Calculated properties

When CsCl-type AuCs [Pm-3m, #221] is calculated with r2SCAN+rVV10, the bulk modulus B is 17 GPa. We ran PBE on TiSiO4 [P2, #3] ((010)-plane biaxial strain: +1%) (remark: doubtful) and found that its me* is 6.22 mₑ. We ran PET-OMat-S (machine-learned potential) on Co4B3 [C2/c, #15] (+1% uniaxial deformation along [100], cell otherwise fixed) and found that its energy relative to the unstrained structure is 1.206 meV atom⁻¹ and its uniaxial stress σ (positive in tension) is 4.621 GPa. We ran LAK on GaInNAs [R3m, #160] (at 8 GPa) and found that its D(E) averaged from about 0.2 eV below to about 0.2 eV above EF is 0.056 states/eV per atom. When MoCs2Cl6 [Fm-3m, #225] is calculated with PBEsol, the magnetic moment per atom is 0.22 Bohr magnetons per atom. We ran PBE on KLiTa2O6 [R32] and found that its me* is 0.48 mₑ. We ran rSCAN on Sn3Mg5Na2 [I4/mmm, #139] (remark: doubtful: it includes the strain energy of another functional's geometry) and found that its formation enthalpy is -0.21 eV/atom. We ran MACE-MPA-0 (machine-learned potential) on MgGeN2 [P3m1] and found that its mean atomic volume is 12.5 Å^3/atom. When a two-dimensional crystal of GeSSe (biaxial in-plane strain ε = +3%) is calculated with SCAN, the computed smallest direct gap is 0.955 eV. We ran PBE on GeSiO4 [Ima2, #46] (at 1.5 GPa) and found that its computed band gap Eg is 3.98 eV. We ran LDA on AlPS4 [I222, #23] ((001)-plane biaxial strain: +1.6%) and found that its mean atomic volume is 22.8 Å^3/atom. In the lab, unstrained AlPS4 (P222) shows a volume of 23.99 Å³/atom (diffraction). When PBr3 [P63] is calculated with r2SCAN+D3(BJ), the computed smallest direct gap is 3.421 eV. We ran PBEsol on Sr2Y2CP2 [P-6m2] (+1.5% uniaxial strain along [1-100]) and found that its cell length a is 4.170 angstrom, its cell length c is 12.38 angstrom, its density is 3.849 g/cm^3, its mean NN distance is 2.722 angstrom, its shortest Y–neighbor distance in the first coordination shell is 2.389 angstrom and its longest Y bond length in the first coordination shell is 2.919 angstrom. When Ga2In2P3As [R3m, #160] (uniaxial strain ∥ [0001]: -3%) is calculated with PBEsol (remark: doubtful: the gap is so narrow that the bands may be inverted), the me* is 0.14 mₑ. When PtTiS2Se2 [P-3m1, #164] is calculated with LDA, the computed band gap Eg is 0.00 eV. When LaAlH6 [R-3m] (+1% biaxial strain in the (0001) plane) is calculated with PBEsol (remark: without LO-TO splitting), the ω_max(Γ) is 1599 1/cm.